Simulation summary

Task: estimate the r2SCAN result for Mg8Au6Al [R-3].
Answer: states at Fermi level with spin-orbit coupling 0.37 per eV per atom

Task: estimate the r2SCAN result for the calcium indium bismuth nitride Ca2InBiN [P4/mmm, tetragonal].
Answer: resistivity times mean free path along worst axis 45.6 ×10⁻¹⁶ Ω m²

Q: What does r²SCAN+U give for NiRhF4 [P-1]?
A: The bulk modulus is 104 GPa.

Experimentally, Ce3Al (P63/mmc) has a volume of 29.27 Å³/atom (diffraction).
Q: What does r2SCAN give for Ce3Al [Pm-3m]?
A: The volume is 26.7 Å³ per atom.

Task: estimate the r²SCAN+U result for MnSiO3 [Pbcn, orthorhombic].
Answer: net moment 0.00 μB per atom

Q: What does r2SCAN give for Y3Rh2In4 [P-6]?
A: The unscreened plasma energy of free electrons is 3.30 eV, the least unscreened plasma energy over polarisations is 2.50 eV, the lowest plasmon is 13.00 eV, the sunlight absorbed by an opaque piece is 46 %, the daylight through a 10 nm film is 23 % and the width of hyperbolic range is 0.00 eV.

Q: What does r²SCAN+rVV10 give for RbPbIBr2 [P4/mbm, tetragonal]?
A: The field gradient Vzz (I) is 27.1 ×10²¹ V/m², the field gradient's asymmetry (I) is 0.00, the quadrupole coupling size (I) is 451 MHz, the highest NQR line (I) is 135 MHz, the field gradient Vzz (Br) is 17.6 ×10²¹ V/m² and the field gradient's asymmetry (Br) is 0.17.

Task: estimate the r2SCAN result for Mg2BiH [Pnma].
Answer: mean Bader charge (Mg) 1.59 e, mean Bader charge (Bi) -2.23 e and mean Bader charge (H) -0.95 e